Compound & Space group & Case & Theory & Remark & Calculated minimum direct band gap [eV] & experiment \\
\hline
(100)-oriented Ga2BAs3 surface & #119 & film thickness 7.5 Å & r2SCAN & - & 0.856 & - \\
(100)-oriented SrBe2N2 surface & #140 & film thickness 8.4 Å & HSE06 & - & 2.599 & - \\
(010)-oriented ScGaN2 surface & #12 & film thickness 7.7 Å & r2SCAN+rVV10 & doubtful: the cell's symmetry or starting geometry may have kept it from a lower structure & 0.612 & - \\
CaZrO3 & - & (010) film, about 10 Å thick (on the ordered crystal's own axes), with Sr for the outermost Ca & HISS & - & 2.707 & - \\
(001)-oriented BeP2 surface & #92 & film thickness 4.2 Å & LDA & - & 1.574 & - \\
(001)-oriented InSb surface & #136 & film thickness 11.6 Å & GAM & - & 0.214 & bulk InSb (F-43m): band gap 0.16 eV \\
CaSn2Se3 & C2/m & - & r2SCAN+rVV10 & - & 0.808 & - \\
Cs2SnBrI3 & Immm & (100) surface, 5.8 Å film & HISS & - & 2.432 & - \\
Rb2NiH4 & - & (100) thin film, around 9 Å in thickness, indices relative to the ordered structure's axes & HSE12 & - & 3.324 & - \\
Al2O3 & Cmc21 & (100) surface, 19.4 Å film & HSEsol & - & 3.381 & bulk Al2O3 (α, R-3c): band gap 8.7 eV (single crystal) \\
Sb2S3 & P21/c & sheet, 1 layer & HISS & - & 3.287 & bulk Sb2S3 (Pnma): smallest direct gap 1.72 eV (single crystal, direct, optical absorption) \\
(100)-oriented HfO2 surface & #31 & film thickness 3.4 Å & HSE12s & - & 5.896 & bulk HfO2 (monoclinic, P21/c): smallest direct gap 5.61 eV (powder, 300 K, diffuse reflectance) \\